Computed values

GaAlN2 (R3m), +1.6% biaxial strain in the (0001) plane, other dimensions held
functional: rev-vdW-DF2
calculated min. direct gap: 2.432 eV

CuMgAs (P4/nmm), on the lattice of NaMgAs
functional: hybrid DFT (HSE06)
calculated min. direct gap: 0.230 eV

HfOS (P213)
functional: hybrid DFT (HSE06)
calculated min. direct gap: 4.764 eV

Si2GeSn (P-4m2), -1.5% biaxial strain in the (001) plane, other dimensions held
functional: B3PW91
calculated min. direct gap: 1.437 eV

K2NaRhF6 (Fm-3m)
functional: hybrid DFT (HSE06)
calculated min. direct gap: 4.549 eV

YScAlN3 (P3m1), -2% biaxial strain in the (0001) plane
functional: GW (G0W0 from PBE)
calculated min. direct gap: 2.180 eV

InI (Cmcm)
functional: HSE06@PBE
calculated min. direct gap: 1.419 eV

beta-cristobalite SiO2 (I-42d), +2% biaxial strain in the (001) plane
functional: rSCAN
calculated min. direct gap: 6.428 eV
experiment: unstrained SiO2 (P42/mnm): optical gap 8.75 eV (single crystal, 290 K, optical absorption threshold)

cubic Ag2O (Pn-3m), at 6 GPa
functional: DFT (r2SCAN)
calculated min. direct gap: 0.339 eV
experiment: Ag2O (Pn-3m) at ambient pressure: band gap 1.4 eV

B3P2Sb (Imm2)
functional: DFT (r2SCAN)
calculated min. direct gap: 0.940 eV

CaMg2As2 (P-3m1), at 2 GPa
functional: HSE06@PBE
calculated min. direct gap: 2.583 eV

CdTe
functional: GW (G0W0 from PBE)
calculated min. direct gap: 1.480 eV
experiment: band gap 1.44 eV (β, 300 K)